WMoO5 (space group Fmm2) by DFT (PBEsol) => a 7.376 angstrom, unit cell dimension b 7.385 angstrom, c lattice constant 9.036 angstrom, ρ 4.855 g/cm3, average nearest-neighbor distance 1.865 angstrom
Co8NbAl2Ag (space group P3m1) by DFT (PBEsol) => density of states N(E) averaged over approximately E_F ± 0.4 eV 1.221 states/eV per atom, spin polarization near the Fermi level -33.45 %, maximum spin magnetic moment on a single atom 1.304 μ_B
MoHfSi4 (space group F222) by r2SCAN+rVV10 (remark: doubtful: it includes the strain energy of another functional's geometry) => ΔE_f -0.43 eV/atom
hcp silver by revTPSS => calculated bandgap energy 0.00 eV; vs measured: Ag (Fm-3m): band gap 0 eV (a metal, no gap)
rutile hafnium oxide by SCAN => average volume per atom 12.3 Å³ per atom; vs measured: HfO2 (P21/c): volume 11.53 Å³/atom (diffraction)
RuNi2Si6 (space group Immm) by optB86b-vdW => average volume per atom 13.8 Å³ per atom
AlSc2Ga3PN5 (space group P3), (11-20) in-plane biaxial strain of +4.5%, no out-of-plane cell relaxation by DFT-LDA => harmonic mean of the directional hole effective masses 0.468 m_e
Al6WNb (space group P4/mmm), under 16 GPa by r2SCAN meta-GGA => average volume per atom 14.0 Å³ per atom
rock-salt TaC (space group Fm-3m) by DFT (PBE) => B_0 328 GPa; vs measured: bulk modulus 344 GPa (room-temperature experiment of Brown et al. 1966)
GaIn3P3As (space group R3m), -1% equibiaxial strain in (0001) by DFT (PBEsol) => strain perpendicular to the (0001) plane 0.582 %
Sn3GeO8 (space group Pmmm), -1.5% biaxial strain in the (001) plane by rigid-ion Morse (force field) => average volume per atom 11.1 Å³ per atom
Sn3SeTe2 (space group C2/m), uniaxial strain ε = +1.6% along [010] by r2SCAN meta-GGA => a 7.629 angstrom, unit cell dimension b 13.50 angstrom, c lattice constant 7.634 angstrom, ρ 6.207 g/cm3, average nearest-neighbor distance 3.072 angstrom, shortest Sn–neighbor distance in the first coordination shell 3.017 angstrom
lonsdaleite (carbon) (space group P63/mmc) by HSE06@PBE => calculated direct gap E_g,dir 6.290 eV; vs measured: C (diamond, Fd-3m): smallest direct gap 7.3 eV (298 K)
Nb4CN3 (space group Pm-3m) by DFT (PBE) => ΔE_f -0.91 eV/atom
Ni2FeMnP2 (space group Pmn21), +2% strain along [100], no Poisson relaxation by DFT (PBE) => average nearest-neighbor distance 2.219 angstrom, shortest Mn–neighbor distance in the first coordination shell 2.278 angstrom, longest Mn–neighbour distance in the first coordination sphere 2.408 angstrom
Ru2LaNaO6 (space group Amm2), +2% equibiaxial strain in (001) by DFT (PBE) => longest O–neighbour distance in the first coordination sphere 2.088 angstrom, strain perpendicular to the (001) plane -1.947 %